Simulation summary

ordered Hf0.5Zr0.5O2 in P21/m, No. 11
functional: GGA-PBE
computed bandgap energy: 4.3 eV

In3Al2P5 in Cm
functional: GGA-PBEsol
hole conductivity effective mass (directional harmonic mean): 0.235 m0

BiNaTe2 in R3m, No. 160
functional: PBE0@PBE
computed bandgap energy: 1.9 eV

(110) NiPt2Co surface in Pmmm, No. 47, 8.7 Å thick film
functional: GGA-PBE
workfunction: 5.3 eV

C40 tantalum disilicide
functional: GGA-PBEsol
average volume per atom: 14 Å³ per atom
lab value: volume = 14.47 Å³/atom (diffraction)

potassium hexafluorocobaltate(III) in Fm-3m, No. 225
functional: PBE+U
remark: doubtful
DOS near EF (about ±0.4 eV): 0.384 states/eV per atom
spin polarisation of the electronic states near the Fermi level: -100 %

ZrTiSi4 in Amm2, As substituting for Si (site 4 of 4), 1 in 20
functional: r²SCAN
ΔE_sub: 0.2 eV

Ba2InBi in Amm2, (010) surface, 10.6 Å film
functional: GGA-PBE
average nearest-neighbor distance ⟨dNN⟩: 3.360 Å
film thickness (nucleus to nucleus): 8.040 Å
shortest nearest-neighbor distance: 3.074 Å